At the DFT (r2SCAN) level, C$_{28}$F$_{14}$S$_{2}$ (P$\bar{1}$) (remark: doubtful) shows a mean electron effective mass of 6.93 electron masses. At the SCAN level, La2FeNiO6 (R-3) (remark: doubtful: the run may have ended in a false, metastable or unconverged electronic or spin state) shows a net magnetic moment of 0.4 μB per atom. According to hybrid DFT (HSE06), Cu$_{2}$CdSnSeTe$_{3}$ (Cm) has a calculated band gap of 0.6 eV. According to HSEsol, TlAlPo$_{2}$ (I4/mcm) has a calculated band gap of 0.6 eV. At the DFT-PBEsol level, MnNi$_{3}$Ga$_{2}$ (P$\bar{3}$m1) (uud state) (remark: doubtful) shows an energy relative to the parallel start of 4.047 meV per Mn atom. According to r²SCAN+rVV10, rhombohedral ordered TiS<sub>0.5</sub>Se<sub>0.5</sub>Te (R3m) has an elastic constant C33 of 40.20 GPa, an elastic constant C44 of 11.34 GPa and a Poisson's ratio (Hill average) of 0.244. At the DFT-PBEsol level, Co$_{4}$Pd$_{3}$Ni$_{3}$ (P3m1) (-2% strain applied along the [11$\bar{2}$0] axis) shows a net magnetic moment of 1.0 μB per atom. According to DFT-PBEsol, MnNi3Pt (I4mm) (on the lattice of MnNi3Co) has a mean distance to the nearest neighbour of 2.398 Å and a mean distance from the Pt site to its 14 nearest neighbours of 2.646 Å. According to DFT-PBEsol, SbAlO$_{3}$ (Cm) has a hole mass (harmonic mean over directions) of 0.888 m_e and a median energy of the optical transitions of 6.461 eV. According to MACE-MPA-0 (machine-learned potential), RhIn3 (Cmcm) (remark: without LO-TO splitting) has a highest zone-center phonon frequency of 157 cm⁻¹. According to DFT (r2SCAN), AcRuCoO$_{6}$ (P312) has a net magnetic moment of 0.2 μB per atom. According to SevenNet-0 (machine-learned potential), InGa$_{6}$Sb$_{5}$As$_{2}$ (R3m) ((0001)-plane biaxial strain: +3%) has a volume of 30 Å³ per atom. At the PET-OMAD-S (machine-learned potential) level, Sc$_{2}$SbTe (Pmmn) shows a lowest optical phonon at the zone centre (negative if imaginary) of 62.45 cm⁻¹. According to rVV10, C$_{11}$H$_{7}$N (P2$_{1}$) ((001)-plane biaxial strain: +0.75%) (remark: doubtful: the cell isn't fully relaxed) has a volume of 10 Å³ per atom. Measurements on unstrained C11H7N (P21) find a volume of 10.20 Å³/atom (100 K, diffraction). At the DFT-PBEsol level, a sheet of HfSSe (remark: doubtful) shows an electron affinity of 5.6 eV. At the PBE0 level, cuprous chloride (CuCl) (F$\bar{4}$3m) (lattice fixed to that of CuBr) shows a calculated band gap of 2.1 eV. As measured, unstrained CuCl (F-43m) has a band gap of 3.4 eV (direct). At the rVV10+SOC level, SiMnSe$_{4}$ (C2/m) ((100)-plane biaxial strain: -1%) shows a density of states within about 0.2 eV of the Fermi level of 0.249 states/eV per atom, a largest spin moment on one atom of 2.809 μB and a largest orbital moment on one atom, in size of 0.037 μB. According to HISS, FeCo$_{3}$Ni (Pmm2) (remark: not the ground state) has a density of states within about 0.4 eV of the Fermi level of 0.287 states/eV per atom, a spin polarisation near the Fermi level of 1.01 % and a largest spin moment on one atom of 3.227 μB. According to DFT-PBEsol, SnVF$_{5}$ (Immm) (antiferromagnetic order between adjacent (110) planes) has a largest spin moment on one atom of 1.553 μB and an energy relative to the ferromagnetic start of 78.72 meV per V atom. According to DFT-PBEsol, Cu$_{2}$TeS (Cmc2$_{1}$) has a density of states within about 0.2 eV of the Fermi level of 0.246 states/eV per atom, a shear modulus (Hill average) of 14.79 GPa, a Young's modulus (Hill average) of 40.93 GPa, a Poisson's ratio (Hill average) of 0.384, a longitudinal speed of sound in a polycrystal of 3.603 km/s and a transverse speed of sound in a polycrystal of 1.564 km/s. At the DFT-PBEsol level, FeCuSbAsO$_{6}$ (R3) shows a lattice constant a of 5.385 Å, a lattice constant c of 13.97 Å, a density of 5.852 g/cm³ and a mean distance to the nearest neighbour of 1.895 Å. At the hybrid DFT (HSE06) level, Y4SeS2 (R-3m) shows a calculated band gap of 0.0 eV. According to PET-OMat-S (machine-learned potential), YInTi$_{2}$O$_{7}$ (Imma) has a lowest optical phonon at the zone centre (negative if imaginary) of -152.6 cm⁻¹. According to PBE0, Mg2Al2Se5 (P-3m1) (+3% shear strain between [1-100] and [0001]) has a calculated smallest direct gap of 2.869 eV.